Ta2RhCu5 [Amm2] | HSE06 | theoretical bandgap energy 0.00 eV
CsNiS2 [R-3m] | HISS | theoretical bandgap energy 0.00 eV
LuScMn2Ru2Ge4 [C222] | HSE06 | theoretical bandgap energy 0.00 eV
ordered Mg0.5Hg0.5S [I-42d] | r2SCAN | theoretical bandgap energy 1.70 eV
Lu2NbVCo8 [P-4m2], 1/1 superlattice | TASK | theoretical bandgap energy 0.00 eV
NiRuAl3 [Cmme], 2 + 2 superlattice | HSE03 | theoretical bandgap energy 0.00 eV
BaLiAs [Cmcm] | HSE06 | theoretical bandgap energy 1.08 eV
Ta3Fe2 [I4/mmm] | LDA | theoretical bandgap energy 0.00 eV
ordered Hf1.5Ti1.5Au [Pmmm], 1/1 superlattice | r2SCAN | theoretical bandgap energy 0.00 eV
PtAuAl [Cmme], 2/2 superlattice | HSE06 | theoretical bandgap energy 0.00 eV
NiPtZn6 [P4/mmm], 1/1 superlattice | AM05 | theoretical bandgap energy 0.00 eV
ordered Al0.5In0.5Se [P4/mmm], 1/1 superlattice | HSE06 | theoretical bandgap energy 0.00 eV
BaS3 [Aea2] | rSCAN | theoretical bandgap energy 1.40 eV [expt.: BaS3 (P-421m): band gap 2.6 eV (film, 295 K, optical transmission)]
ordered In0.5Ga0.5P [P3m1], 3/3 superlattice | B3LYP | theoretical bandgap energy 1.73 eV [expt.: In0.5Ga0.5P (phase not stated): band gap 1.83 eV (p-type)]
Hf2I5Br [Amm2] | HSE06+D3(BJ) | theoretical bandgap energy 0.00 eV
Li2TaNbO4 [P-6m2], 1/1 superlattice | PBE0-1/3 | theoretical bandgap energy 3.52 eV
CaMgSbI, sheet, parallel-stacked bilayer, I on top of Sb | HSE06+D3 | theoretical bandgap energy 2.09 eV
Sc4Ir2CoNi [R-3m], 1/1 superlattice | HSE06 | theoretical bandgap energy 0.00 eV
chalcopyrite CdSiAs2 [I-42d] | r2SCAN | theoretical bandgap energy 1.08 eV [expt.: band gap 1.55 eV (chalcopyrite)]
MoTeSeF [P2/m], 1/1 superlattice | HSE06 | theoretical bandgap energy 0.00 eV
Co2NiPtCu6 [Pm] | HSE06 | theoretical bandgap energy 0.00 eV
BaSr2SnO [P4/mmm] | r2SCAN | theoretical bandgap energy 0.00 eV
UCo4Sn [F-43m] | PBEsol+SOC | theoretical bandgap energy 0.00 eV
LuOBr, sheet, bilayer, 0° twist, Br atop Br | rVV10 | theoretical bandgap energy 3.62 eV